Computed values

When ScP2Se6 (R3) is calculated with DFT-HSE06, the theoretical energy gap for one spin direction is 2.63 eV.
We ran DFT-r2SCAN on Al2Ni3Y (P6/mmm) and found that its absorption cross section per unit volume of a small sphere in water from 400 to 700 nm is 22 μm²/μm³ and its absorption cross section per unit volume of a small sphere in water from 700 to 1350 nm is 5.2 μm²/μm³.
We ran r2SCAN+rVV10 on AuGeSb (C2) and found that its K_0 is 66 GPa.
When C18H20N2O4S2 (P-1) is calculated with r2SCAN+rVV10, the nearest-neighbour bond length d(C–H) is 1.08 angstrom, the nearest-neighbour bond length d(C–N) is 1.27 angstrom, the C–C nearest-neighbor distance is 1.38 angstrom and the nearest-neighbour bond length d(O–S) is 1.45 angstrom.
We ran DFT-r2SCAN on Al2Ta2Ti5 (C2/m) and found that its ρλ figure of merit along the worst transport axis is 40.7 ×10⁻¹⁶ Ω m².
When Ga4Ag5Ba2 (Fmmm) is calculated with DFT-r2SCAN, the wavelength of the dip in reflectivity is 470 nm and the reflectance at the dip minimum is 54 %.
We ran DFT-r2SCAN on Ag4TiSc5 (P4/mmm) and found that its average Sc Bader charge is 1.43 e, its average Ti Bader charge is -0.92 e and its average Ag Bader charge is -1.56 e.
We ran r2SCAN+rVV10 shifted to the HSE06 gap on ThHTeI (R3m) and found that its RI at 589 nm (polarization ⊥ c) is 2.93 and its refractive index n_c at 589 nm is 2.82.
When Ta2Mn5AlB2 (P4/mbm) is calculated with DFT-r2SCAN, the ρλ figure of merit along the worst transport axis is 36.5 ×10⁻¹⁶ Ω m² and the spin polarization of the current is 30 %.
When Zn5Pd4Ru (Pmmm) is calculated with DFT-r2SCAN, the Ru 4d projected DOS at the Fermi level (states/eV per Ru atom) is 1.13, the Pd 4d projected DOS at the Fermi level (states/eV per Pd atom) is 0.12 and the Zn 3d projected DOS at the Fermi level (states/eV per Zn atom) is 0.011.
When IrKCl6 (F-43m) is calculated with r2SCAN+rVV10, the wavelength of the dip in reflectivity is 670 nm and the reflectance at the dip minimum is 5 %.
We ran DFT-r2SCAN on YBO3 (Pnma) and found that its volume is 12.0 Å3/atom. In the lab, YBO3 (Cmcm) shows a volume of 10.89 Å³/atom (diffraction).